Within GGA-PBE, a neutral Ni vacancy in Be4NiSi [F-43m] (24-atom cell, from the pure elements) is found to have an E_f of 2.3 eV.

Within HSE, the (001) face of B1 ScN (9.0 Å film) is found to have a calculated Eg (direct) of 1.069 eV. Measurements on bulk ScN (rock-salt, Fm-3m) find a smallest direct gap of 2.1 eV.

Within DFT-LDA, B at the C position (site 1 of 2) in ordered Si₂.₅GeSn₀.₅C [R3m, no. 160] (25% B) is found to have a D(E) averaged from about 0.4 eV below to about 0.4 eV above EF of 0.212 states/eV per atom.

The (112̄0) face of trigonal LiNbO₃ (7.8 Å film) was studied in vdW-DF2, where its ionization potential equals 7.5 eV.

Within PBE+D3(BJ), Nb at the Mo position in ordered W₀.₅Mo₀.₅Te₂ [P6̄m2, no. 187] (1 in 4) is found to have a substitutional energy of -0.4 eV.

Within DFT-LDA, a sheet of 1T-SnSe2 [P-3m1] (2 layers) is found to have a conduction band minimum below the vacuum level of 5.4 eV. Experimentally, SnSe2 (P-3m1) has an electron affinity of 5.18 eV (n-type).

ZnSnO3 [R32] was studied in r²SCAN, where its length of lattice vector a equals 5.270 angstrom and its c equals 14.26 angstrom.

A neutral vacancy on the Na sublattice in Na₃SbO₃ [I4̄3m, no. 217] (28-atom cell, from the pure elements) was studied in GGA-PBE (remark: doubtful: it includes the strain energy of another functional's geometry), where its E_f equals 3.4 eV.

CoPdNi₄Si₁₂ [Cmmm, no. 65] was studied in PET-OMat-S (machine-learned potential), where its Hill shear modulus equals 41.31 GPa, its E_Hill equals 113.5 GPa, its max. Γ phonon freq. (computed cell) equals 400.2 1/cm, its energy of mixing ΔE_mix (reference states: CoNi₂Si₆ and PdNi₂Si₆, both in space group I4/mmm) equals 2.406 meV per atom, its ν_VRH equals 0.374 and its longitudinal wave velocity of the polycrystalline aggregate equals 6.411 km/s.

Within PBE0@PBE, the (110) surface of Rb4HCl3 [P4/mmm] (12.9 Å film) is found to have a calculated Eg (direct) of 4.680 eV.

N at the O position in argutite (GeO₂) (1 in 16) was studied in HSE06@PBE (remark: doubtful), where its calculated largest gap near EF equals 2.749 eV. When undoped GeO2 (rutile, P42/mnm) is measured, the band gap is 4.68 eV.

Within GGA-PBE, HfMn₅As₄ [Cm, no. 8] (remark: doubtful: it includes the strain energy of another functional's geometry) is found to have an energy of mixing ΔE_mix (reference states: Mn₃As₂ and Hf₃As₂, both in space group C2/m) of -35.86 meV per atom.

The (0001) face of AuAg₃ [P6₃/mmc, no. 194] (9.4 Å film) was studied in revPBE (remark: doubtful), where its D(E) averaged from about 0.2 eV below to about 0.2 eV above EF equals 0.195 states/eV per atom.

Within PET-OMat-S (machine-learned potential), Ge at the Al position in InAlO₃ [R3c, no. 161] (1 in 8) is found to have a substitutional energy of 4.6 eV.

Within GGA-PBEsol, MgCdZnO₃ [Cm, no. 8] is found to have a length of lattice vector a of 11.10 angstrom, a unit-cell parameter b of 3.322 angstrom and a c of 4.722 angstrom.

Within MACE-MPA-0 (machine-learned potential), the (112̄0) face of Al₂NP [P3m1, no. 156] (5.2 Å film) is found to have a surface energy σ of 0.8 J m⁻².

A neutral vacancy on the Se sublattice (site 4 of 8) in ordered Hf₀.₂₅Zr₀.₂₅Ti₀.₅Se₂ [Pm, no. 6] (24-atom cell) was studied in GGA-PBE (remark: doubtful), where its calculated largest gap near EF equals 0.449 eV.

Within GGA-PBE, S at the Te position (next to 3 Bi) in a sheet of GeBi₂Te₄ (1 in 16) is found to have a substitutional energy of -0.1 eV.

Within GGA-PBEsol, the (11-20) surface of In2GaP3 [P3m1] (6.1 Å film) is found to have a mean nearest-neighbor separation of 2.431 angstrom, a z_max − z_min of the slab's atomic positions of 4.655 angstrom and a minimum interatomic distance of 2.314 angstrom.

Zr₃CN₂ [P2₁/m, no. 11] was studied in revTPSS, where its D(E) averaged from about 0.4 eV below to about 0.4 eV above EF equals 0.286 states/eV per atom.

Within GGA-PBE, CuAu-ordered GaAs₀.₅P₀.₅ is found to have a volume per atom of 22 Å³/atom.

Within PBEsol+D3(BJ), ordered Cd₀.₂₅Mg₀.₂₅Zn₀.₅Se [P4̄2m, no. 111] (remark: doubtful: it includes the strain energy of another functional's geometry) is found to have an energy of mixing ΔE_mix (reference states: CdZn₃Se₄ and CdMg₃Se₄, both in space group P4̄3m) of 6.698 meV per atom.

Within HSE06@PBE, a 2D sheet of alpha-GeSe (1 layer) is found to have a conduction band minimum below the vacuum level of 3.1 eV. Experiment gives GeSe (Pnma) an electron affinity of 4.27 eV (ionisation energy less the band gap).

Within HSE, the (110) surface of zinc-blende SiGe [F-43m] (6.0 Å film, hydrogen-capped) is found to have a calculated bandgap of 2.2 eV. Experimentally, Si0.5Ge0.5 (alloy, amorphous) has an optical gap of 1.43 eV (film, hydrogenated a-Si,Ge:H, about 50 at.% Ge, magnetron sputtered, Tauc plot).